Computed values

| compound | symmetry | system | method | result | observed |
|---|---|---|---|---|---|
| zinc-blende GaN | F-43m | - | HSE06@PBE | computed energy band gap 3.03 eV | band gap 3.23 eV (cubic, 300 K) |
| Ca2AgN | #63 | - | DFT-r2SCAN | length of lattice vector a 3.577 Å; lattice parameter b 18.43 Å; c 4.921 Å; density ρ 4.136 g cm⁻³; average nearest-neighbor distance ⟨d_NN⟩ 2.510 Å; average bond length from Ag to its 2 closest atoms 2.815 Å | - |
| HfNbSi2C4 | Pm | 1 + 1 superlattice | DFT-r2SCAN | near-Fermi-level density of states (DOS, window half-width ≈ 0.4 eV) 0.271 states/eV per atom | - |
| Hf2OsIn3 | #194 | - | PET-OMAD-S (machine-learned potential) | elastic constant C44 81.89 GPa; highest phonon frequency at q = 0 for the cell used in the calculation 292.6 1/cm; isotropic Poisson ratio (VRH) 0.312; v_L (polycrystal) 4.148 km/s; transverse acoustic velocity v_T in polycrystalline form 2.168 km/s; Debye temperature from elastic constants 267.9 K | - |
| CuHg2GaS4 | I-42m | - | GAM | volume 23.8 Å3/atom | - |
| Cd2In2BiSbSe2 | Pm | 1 + 1 superlattice | DFT-r2SCAN | average bond length from Sb to its 4 closest atoms 2.800 Å; average bond length from Bi to its 4 closest atoms 2.850 Å | - |
| Cu3Ag3Al2 | #25 | superlattice, 1/1 stacking | EAM (force field) | Hill-averaged shear modulus G_H 31.51 GPa; polycrystalline Young's modulus (Hill) 86.43 GPa; highest phonon frequency at q = 0 for the cell used in the calculation 274.4 1/cm; isotropic Poisson ratio (VRH) 0.372; v_L (polycrystal) 4.483 km/s; transverse acoustic velocity v_T in polycrystalline form 2.026 km/s | - |
| Pb2CdS3 | Immm | - | DFT-HSE06 | length of lattice vector a 4.055 Å; lattice parameter b 5.895 Å; c 12.29 Å; density ρ 7.041 g cm⁻³; average nearest-neighbor distance ⟨d_NN⟩ 2.800 Å; average bond length from S to its 6 closest atoms 2.908 Å | - |
| TaNbSe2S2 | #6 | superlattice, 2/2 stacking | rVV10 | volume 21.6 Å3/atom | - |
| ordered GaP0.5As0.5 | #8 | - | AM05 | volume 21.8 Å3/atom | - |
| MnFe6Pt | #25 | - | MGGAC | computed energy band gap 0.00 eV | - |
| 4H-ZnS | P63mc | - | Stillinger-Weber (force field) | volume 19.7 Å3/atom | volume 19.81 Å³/atom (4-layer polytype, diffraction) |
| CaYPd4Si2P2 | #99 | superlattice, 1/1 stacking | DFT-r2SCAN | density ρ 6.647 g cm⁻³; average nearest-neighbor distance ⟨d_NN⟩ 2.484 Å; length of lattice vector a 4.104 Å; c 9.976 Å; average bond length from Ca to its 16 closest atoms 3.177 Å; average bond length from Y to its 16 closest atoms 3.163 Å | - |
| LiBSe2 | #122 | - | r2SCAN+D4 | volume 17.5 Å3/atom | - |
| Heusler NbCo2Al | #225 | - | SCAN | volume 13.0 Å3/atom | - |
| TaNbCo8Cu2 | #115 | superlattice, 1/1 stacking | WC | magnetization M 0.39 Bohr magnetons per atom | - |
| HfTiCr4 | F-43m | 1 + 1 superlattice | DFT-HSE06 | volume 13.7 Å3/atom | - |
| boron monoselenide | - | 2D slab | r2SCAN+rVV10 | CBM depth below vacuum 2.92 eV | - |
| HfMn2AsP | #123 | superlattice, 1/1 stacking | revTPSS | near-Fermi-level density of states (DOS, window half-width ≈ 0.4 eV) 0.800 states/eV per atom | - |
| ScInAl2Sb4 | #156 | superlattice, 1/1 stacking | SevenNet-0 (machine-learned potential) | volume 29.5 Å3/atom | - |
| Hf2TaNbSi2 | #28 | superlattice, 1/1 stacking | r2SCAN+SOC | near-Fermi-level density of states (DOS, window half-width ≈ 0.4 eV) 0.505 states/eV per atom | - |
| BaSrCa2Ag2 | #38 | superlattice, 1/1 stacking | MACE-MPA-0 (machine-learned potential) | Debye temperature from elastic constants 164.0 K | - |
| ordered TaSi0.5Ge1.5 | #38 | - | HISS | near-Fermi-level density of states (DOS, window half-width ≈ 0.4 eV) 0.210 states/eV per atom | - |
| Ti2PSe2 | - | 2D slab, parallel-stacked bilayer, Se on top of Se | r2SCAN+D3(BJ) | length of lattice vector a 3.502 Å; average nearest-neighbor distance ⟨d_NN⟩ 2.501 Å; distance between the outermost atomic planes 15.42 Å; center-to-center interlayer distance 9.476 Å | - |